Simulation summary

When hexagonal Bi₂Ge₂Te₅ (space group P3̄m1) is calculated with HSE06 (remark: without spin-orbit coupling), the computed band gap is 0.91 eV.
We ran DD-RSH-CAM with spin-orbit coupling on BiAsO3 (space group P-1) and found that its computed band gap is 3.71 eV.
We ran r2SCAN+rVV10 on Cu2ZnGe5P8 (space group P1) and found that its computed band gap is 0.58 eV.
We ran r2SCANh on Zn₂BaN₂ (space group I4₁/amd) and found that its computed band gap is 1.80 eV.
We ran r2SCAN+rVV10 on NiNbSrLi₂Na₃As₄ (space group P1) and found that its computed band gap is 0.66 eV.
When InSb₃O₆ (space group P2₁/c) is calculated with HSE06, the computed band gap is 2.54 eV.
When Al₃Sb₄ (space group R3m) is calculated with HSE06, the computed band gap is 0.91 eV.
When InLuS₂ (space group R3̄m) is calculated with HSE06, the computed band gap is 1.25 eV.
When PbSbS₂F (space group C2/m) is calculated with HSE06+D3, the computed band gap is 1.76 eV.
Experiment gives GaN (wurtzite, P63mc) a band gap of 3.4 eV (optical). We ran G0W0 with spin-orbit coupling on GaN (gallium mononitride) (space group P4₂/mnm) and found that its computed band gap is 3.48 eV.
When Sc2WO6 (space group Pbcn) is calculated with r2SCANh, the computed band gap is 4.21 eV.
When TbPbF₅ (space group P3m1) is calculated with HSE06 (remark: 4f levels left out), the computed band gap is 5.20 eV.